Computed values

Task: estimate the GGA-PBEsol result for Sr on the Na site in monoclinic NaOH (site fraction 1/16) (remark: doubtful: the cell isn't fully relaxed).
Answer: net spin magnetic moment per cell 0.090 μ_B and largest local spin magnetic moment μ$_{spin}$ 0.001 μ_B

Task: estimate the r²SCAN result for a neutral Sb-on-Ga antisite in GaSb (space group I-4m2) (32-atom cell, Ga-rich).
Answer: ΔE$_f$ 0.2 eV

Task: estimate the PBE+D3(BJ) result for ordered W$_{0.75}$Mo$_{0.25}$S$_2$ (space group Pmm2).
Answer: lattice parameter along the a axis 3.153 Å, b-axis lattice constant 12.11 Å and unit-cell edge length c 5.460 Å

Task: estimate the EAM (force field) result for Ag2Cu2Al (space group R3m).
Answer: elastic tensor component C$_{44}$ 29.51 GPa, polycrystalline Poisson's ratio ν (Hill average) 0.367, longitudinal sound speed in the polycrystalline material 4.345 km s⁻¹, shear sound speed (polycrystalline) 1.990 km s⁻¹ and elastic Debye temperature θ$_D$ 269.9 K

Q: What does GGA-PBE give for a (100)-oriented surface of niobium arsenide (NbAs) (space group I4$_1$md) (5.2 Å thick film)?
A: The work function φ is 4.5 eV.

Task: estimate the GGA-PBE result for a (11$\bar{2}$0)-oriented surface of CsRbClI (space group R3m) (10.2 Å thick film).
Answer: electron affinity 1.6 eV

Q: What does PET-OMat-S (machine-learned potential) give for calcium zinc antimonide (CaZn$_2$Sb$_2$) (space group P$\bar{3}$m1)?
A: The ΔE$_f$ is -0.4 eV atom⁻¹.

Q: What does r²SCAN give for ThWB4 (space group Cmmm)?
A: The density of states within about 0.4 eV of the Fermi energy is 0.301 states/eV per atom.

Q: What does GGA-PBEsol give for Sn2Si3Ge5 (space group Cm)?
A: The lattice parameter along the a axis is 7.057 Å, the b-axis lattice constant is 4.075 Å and the unit-cell edge length c is 16.86 Å.

Task: estimate the AM05 result for Al substituting for Si in GeSi2O6 (space group C2) (12.5% Al).
Answer: net spin magnetic moment per cell 1 μ_B and largest local spin magnetic moment μ$_{spin}$ 0.167 μ_B

Q: What does MACE-MPA-0 (machine-learned potential) give for cesium manganese cobalt sulfide (Cs$_4$MnCoS$_4$) (space group I222)?
A: The ΔE$_f$ is -0.9 eV atom⁻¹.

Q: What does HSEsol give for a sheet of Sb2SeTe2 (space group R-3m) (2 layers)?
A: The theoretical direct gap E$_g$,dir is 0.724 eV.
In experiments on bulk Sb2SeTe2 (alloy, R-3m), the band gap is 0.24 eV (300 K, infrared transmission).

Task: estimate the LDA result for a (11$\bar{2}$0)-oriented surface of ordered Cd$_{0.5}$Zn$_{0.5}$O (space group P3m1) (10.1 Å thick film).
Answer: theoretical bandgap energy 0.6 eV

Q: What does GGA-PBEsol give for Cu on the Ru site in RuPtCoAl$_3$ intermetallic (space group P4mm) (site fraction 1/4)?
A: The density of states within about 0.4 eV of the Fermi energy is 0.390 states/eV per atom and the largest local spin magnetic moment μ$_{spin}$ is 0.545 μ_B.

Task: estimate the RPBE result for the (100) surface of FeB-type HfSi (space group Pnma) (6.9 Å film).
Answer: work function φ 2.3 eV

Task: estimate the rev-vdW-DF2 result for a 2D sheet of HfTiS$_2$Se$_2$ (space group Pm) (2-layer slab) (remark: doubtful).
Answer: ionization potential (IP) 5.8 eV